First-principles data

OFR2 run on Sn2BiScSe2S3 (space group Cm), +3.6% biaxial strain in the (001) plane, other dimensions held finished: conduction-band effective mass = 0.27 m_0
PBEsol run on tetragonal Fe7Sn (space group I4/mmm, No. 139) finished: atomic volume = 12.0 A^3/atom
LDA run on orthorhombic Al3Ga3Mn2 (space group Cmm2, No. 35) (remark: doubtful: it includes the strain energy of another functional's geometry) finished: ΔEf = -0.09 eV atom⁻¹
HSE06@PBE run on montroydite (mercury(II) oxide) (space group Pnma, No. 62), -0.75% uniaxial strain along [100] finished: calculated band gap = 2.22 eV; vs experimental value: unstrained HgO (Pnma): band gap 1.9 eV (powder)
PBEsol run on tetragonal In3NaP2Te2 (space group P-4m2, No. 115) finished: conduction-band effective mass = 0.08 m_0
TM run on hexagonal MoN2V (space group P-6m2, No. 187) finished: ΔEf = -0.87 eV atom⁻¹
r2SCAN run on PbGe14Si (space group P3m1) finished: ΔEf = 0.07 eV atom⁻¹
HSE06 run on tetragonal CoGeLa (space group P4/nmm, No. 129), no spin finished: calculated band gap = 0.00 eV
r2SCAN+D3(BJ) run on triclinic C10H5FN2 (space group P-1, No. 2) finished: min. optical phonon freq. at Γ (imag. as negative) = 46.77 cm-1
r2SCAN run on orthorhombic Ba3SnTe4 (space group Pmm2, No. 25) finished: atomic volume = 42.1 A^3/atom
HSE06 run on tetragonal strontium tungstate, +1.5% uniaxial strain along [110] finished: atomic volume = 15.0 A^3/atom
SCAN+rVV10 run on tetragonal NbO4Rb3 (space group I-42m, No. 121) finished: calculated min. direct gap = 3.629 eV
r2SCAN run on orthorhombic NbRh5 (space group Cmmm, No. 65), -2.4% biaxial strain in the (010) plane, other dimensions held finished: mean NN distance = 2.658 Å, minimum first-shell distance around Nb = 2.659 Å, longest Nb–neighbour distance in the first coordination sphere = 2.708 Å
PBEsol run on trigonal Pr2O2Te (praseodymium oxytelluride) (space group P-3m1, No. 164) finished: ΔEf = -2.87 eV atom⁻¹
r2SCAN run on rhombohedral Co6Fe2Lu3Ni (space group R-3m, No. 166), on the lattice of Y3Fe2Co6Ni finished: mean NN distance = 2.557 Å, avg. 1NN shell distance (Lu site) = 3.071 Å
PBEsol run on Nb4W2CoCu (space group R-3m) finished: bulk modulus = 216 GPa
r2SCAN run on orthorhombic FeNi4Rh (space group Amm2, No. 38) (remark: doubtful: it includes the strain energy of another functional's geometry) finished: ΔEf = -0.06 eV atom⁻¹
LDA run on cubic CrRh2S4 (space group Fd-3m, No. 227) finished: total magnetic moment per atom = 0.00 Bohr magnetons per atom
PBEsol+SOC run on hexagonal FeGaSnZr6 (space group P-6, No. 174), -3% biaxial strain in the (0001) plane finished: DOS near EF (about ±0.2 eV) = 1.290 states/eV per atom
HSE06+D3(BJ) run on triclinic C10H7N3 (space group P-1, No. 2) finished: calculated min. direct gap = 3.133 eV
PBEsol run on gamma-CuTi-type AgTi, -1.6% uniaxial strain along [110] finished: atomic volume = 16.6 A^3/atom; vs experimental value: unstrained AgTi (P4/mmm): volume 17.17 Å³/atom (diffraction)
HSE06 run on K2CeAg2S4 (space group C2/m), -4.5% uniaxial strain along [001] (remark: doubtful: the pseudopotential, basis or grid may have caused an error) finished: calculated min. direct gap = 1.652 eV
r2SCAN+D3(BJ) run on orthorhombic K2O4PTl (space group Imm2, No. 44), -0.75% biaxial strain in the (001) plane (remark: doubtful) finished: hole effective mass (harmonic mean over directions) = 1.374 m_0
PBEsol run on monoclinic MnO6Y2Zn (space group C2/m, No. 12), spins alternating (110) planes finished: calculated density = 5.997 g/cm3, mean NN distance = 1.964 Å
vdW-DF-C09 run on trigonal AgBi2LaLi2 (space group P-3m1, No. 164) finished: calculated band gap = 0.00 eV
HSE06 run on tetragonal MgPb4S3Se2 (space group I4mm, No. 107), +3% shear strain between [100] and [001] (remark: doubtful: the cells may differ in a second way, such as a distortion that only some of them made, so their differences needn't come from the stated change) finished: calculated band gap = 1.11 eV
PBEsol run on Cd4PbS3Te2 (space group Cm), on the lattice of Cd4HgS3Te2 finished: calculated band gap = 1.10 eV
PET-OMAD-S (machine-learned potential) run on rhombohedral Cd3HgSe2Te2 (space group R3m, No. 160), -3% biaxial strain in the (10-10) plane finished: atomic volume = 30.4 A^3/atom
r2SCAN run on Ti6Nb3FeRu2 (space group Cmmm), -4.5% uniaxial strain along [100] finished: unit-cell edge length a = 4.112 Å, unit-cell edge length b = 13.24 Å, unit cell dimension c = 6.886 Å, calculated density = 7.298 g/cm3, mean NN distance = 2.618 Å, minimum first-shell distance around Ru = 2.556 Å
r2SCAN+D3(BJ) run on triclinic C9H5N (space group P-1, No. 2) (remark: doubtful) finished: hole effective mass (harmonic mean over directions) = 3.197 m_0
HSE06 run on orthorhombic C4Ge2SiSn (space group Ama2, No. 40) finished: energy relative to the I-4 ordering = 27.26 meV/atom
PBEsol+DMFT run on tetragonal Ir2La3Rh2Zr (space group P4mm, No. 99) finished: long-time d-shell moment in the paramagnet (maximum over sites) = 0.082 Bohr magnetons, largest unscreened (instantaneous) d-shell local moment = 1.209 Bohr magnetons, quasiparticle mass enhancement 1/Z = 1.040